[PBEsol] Cd₄SSe₂Te(1 0 0) surface [I4̄2m], t_film = 6.1 Å: electron affinity = 3.80 eV
[PBEsol] Co₅V₂Ta(1 0 0) surface [I4/mmm], t_film = 7.2 Å: mean distance to the nearest neighbour = 2.372 Å, distance between the film's outermost nuclei = 5.592 Å, shortest distance between two atoms = 2.283 Å
[LDA] MgPb2Sn2S5 [R3m], (11-20) surface, 8.0 Å film: ionization energy = 4.78 eV
[LDA] CaCu4Zn4 [I4/m], (101) surface, 15.1 Å film (remark: doubtful: it includes the strain energy of another functional's geometry): surface energy = 1.41 J/m²
[PBEsol] iron chromium sulfide(0 1 0) surface [C2/m], t_film = 6.2 Å (remark: doubtful): work function = 5.17 eV
[HSE06] WZn₂MgN₄(1 0 0) surface [I4̄2m], t_film = 11.7 Å: mean distance to the nearest neighbour = 1.898 Å, distance between the film's outermost nuclei = 11.59 Å, shortest distance between two atoms = 1.798 Å
[r²SCAN+rVV10] shandite-type Sn₂Co₃Se₂, neutral Co vacancy defect, 28-atom supercell, referenced to the pure elements (remark: doubtful: it includes the strain energy of another functional's geometry): formation energy = 0.10 eV
[HSE12] PbLaO₂Cl(0 0 1) surface [P2₁/m], t_film = 15.8 Å: electron affinity = 1.60 eV
[r²SCAN+rVV10] hexagonal perovskite RbCoCl3 [P63/mmc], (11-20) surface, 10.4 Å film (remark: doubtful: it includes the strain energy of another functional's geometry): surface energy = 0.24 J/m²
[PBEsol] Y6Rh5Ga [Immm], (001) surface, 7.2 Å film: density of states within about 0.2 eV of the Fermi level = 0.728 states/eV per atom
[HSE06] cobalt pyrophosphate [P2₁/c] (remark: not the ground state): volume = 10.9 Å³ per atom; vs lab value: volume 10.95 Å³/atom (diffraction)
[HISS] PtK₂H₄ [P4₂/mnm]: calculated smallest direct gap = 4.824 eV
[r2SCAN] Al₂CuSe₃I(0 1 0) surface [Cm], t_film = 3.9 Å: electron affinity = 3.52 eV
[PET-MAD-S 1.6 (machine-learned potential)] Ir₈W(0 0 1) surface [I4/mmm], t_film = 3.8 Å: surface energy = 3.05 J/m²
[HSE06] Nb₃CaO₈ [P1], Ti replacing Nb (site 3 of 3), 1 out of 9: density of states within about 0.4 eV of the Fermi level = 0.009 states/eV per atom, net spin moment of the cell = 2 μB, largest spin moment on one atom = 0.729 μB
[r2SCAN] SbAs₃Ag₄Se₈ [R3̄m]: volume = 22.1 Å³ per atom
[PBEsol] Al₃Pt₂, (112̄0) thin film, approx. thickness 8 Å, Cu instead of the outermost Al: calculated band gap = 0.00 eV
[r2SCAN] AlInAsSb [P3m1], Mg replacing In (next to 1 As and 3 Sb), 1 out of 8: lattice constant a = 4.286 Å, lattice constant c = 14.36 Å, mean distance from the doped site to its 4 nearest neighbours = 2.694 Å, change in volume per atom = -0.891 %
[PBEsol] Ag₂Cr₂SbS₆ [C2/m], Nb replacing Cr, 1 out of 6: net spin moment of the cell = 14 μB, largest spin moment on one atom = 2.577 μB
[PBEsol] SnZr₂(1 0 1) surface [I4/mcm], t_film = 8.7 Å: density of states within about 0.2 eV of the Fermi level = 0.912 states/eV per atom
[r²SCAN+SOC] Sn₃Si₄C₃ [P1], neutral C vacancy defect (site 3 of 3), 30-atom supercell, referenced to the pure elements: formation energy = -2.07 eV
[PBEsol] NbZr₅C₆ [C2/m]: bulk modulus = 251 GPa
[BEEF-vdW] RhIr₂Fe(1 0 0) surface [I4̄m2], t_film = 5.6 Å: density of states within about 0.2 eV of the Fermi level = 1.460 states/eV per atom, spin polarisation near the Fermi level = -11.47 %, largest spin moment on one atom = 3.057 μB
[rVV10] MgSb₂F₈ [C2/m], two-dimensional structure, 2L: ionization energy = 7.06 eV
[PET-OMAD-S (machine-learned potential)] Sb₄In₂Se₃S₅Cl₂ [P1]: formation energy = -0.47 eV per atom
[SG4] TaMo3Se7Te [P3m1], neutral Mo vacancy (site 1 of 3), 36-atom cell: density of states within about 0.4 eV of the Fermi level = 0.402 states/eV per atom
[HSE06] GdCu [Pm-3m], (110) surface, 9.7 Å film: density of states within about 0.2 eV of the Fermi level = 0.635 states/eV per atom, spin polarisation near the Fermi level = 7.23 %, largest spin moment on one atom = 7.241 μB
[MVS] IrSF, Pb replacing Ir in a sheet, 1 out of 12: calculated widest gap near the Fermi level = 1.735 eV, calculated gap between filled and empty levels = 0.000 eV
[PBEsol] CuNb₂, (101) thin film, approx. thickness 8 Å, Ag instead of the outermost Cu: mean distance to the nearest neighbour = 2.568 Å, height between the outermost atoms = 6.635 Å, distance from a replaced site to the nearest atom of the rest of the film = 2.649 Å
[HSE06] RuCuZn2 [Fm-3m], (110) surface, 8.3 Å film: calculated band gap = 0.00 eV
[PET-MAD-S 1.6 (machine-learned potential)] RhRuSrP₂ [I4̄m2]: bulk modulus = 92 GPa
[HSE06] Ni2Cu [C2/c], (100) surface, 9.5 Å film: calculated band gap = 0.00 eV